DFT results

We ran PBEsol on Br substituting for O (next to 1 Ti) in Ruddlesden-Popper Sr2TiO4 (I4/mmm) (1 in 20) and found that its calculated maximum gap around the Fermi energy is 2.361 eV and its calculated HOMO-LUMO gap is 0.000 eV. Experiment gives undoped Sr2TiO4 (I4/mmm) a band gap of 3.52 eV (powder, 295 K, diffuse reflectance).
When the (010) surface of Zn3Mg2S4Se (Cm) (7.8 Å film) is calculated with OFR2 (remark: doubtful: it includes the strain energy of another functional's geometry), the E_surf is 0.55 J m⁻².
We ran vdW-DF-cx on the neutral point defect La_i in AuLaSi (P6_3/mmc) (24-atom cell) and found that its electronic density of states near the Fermi level (within about 0.4 eV) is 0.511 states/eV per atom.
When the point defect Ag_Mg (next to 5 S and 1 Se) in Pb4Mg4S7Se (C2/m) (1 in 8) is calculated with HSE06, the calculated maximum gap around the Fermi energy is 1.092 eV and the calculated HOMO-LUMO gap is 0.000 eV.
We ran HSE06+D3(BJ) on SbTe (P-3m1) and found that its calculated HOMO-LUMO gap is 0.018 eV.
We ran r2SCAN on the neutral point defect C_i in RuNbK2O6 (Fm-3m) (30-atom cell, from the pure elements) and found that its ΔE_f is 2.55 eV.
When the point defect Mg_Sr in cubic perovskite strontium ferrate(IV) (Pm-3m) (1 in 7) is calculated with PBEsol, the ΔE_sub is 2.70 eV.
We ran MACE-MPA-0 (machine-learned potential) on Fe4Co3 (R-3m) and found that its bulk modulus is 208 GPa.
We ran HSE12 on the (110) surface of PdLa3 (Cmcm) (3.7 Å film) and found that its electron work function is 2.53 eV.
We ran HISS on the (110) surface of rutile molybdenum dioxide (13.1 Å film) and found that its maximum site-projected spin moment is 1.536 Bohr magnetons.
When Zn7MgS4Se4 (Cm) is calculated with r²SCAN+D3(BJ)-ATM, the calculated maximum gap around the Fermi energy is 2.299 eV and the calculated HOMO-LUMO gap is 2.299 eV.
When ZnMgF2 (R-3m) is calculated with PET-MAD-S 1.6 (machine-learned potential), the mean atomic volume is 15.9 A^3/atom.
We ran PBEsol on PtNi3Co2Cr2 (Fmmm) (remark: doubtful) and found that its bulk modulus is 226 GPa.
When the (010) surface of AgSbS2 (silver antimony sulfide) (P2/c) (11.4 Å film) is calculated with MACE-MPA-0 (machine-learned potential), the E_surf is 0.13 J m⁻².
When CaSr4Ba (Amm2) is calculated with PET-OMAD-S (machine-learned potential), the ΔH_f is 0.02 eV/atom.
We ran HSE06 on the (10-10) surface of Al6ZrSc2 (P6/mmm) (13.3 Å film) and found that its electronic density of states near the Fermi level (within about 0.2 eV) is 0.348 states/eV per atom.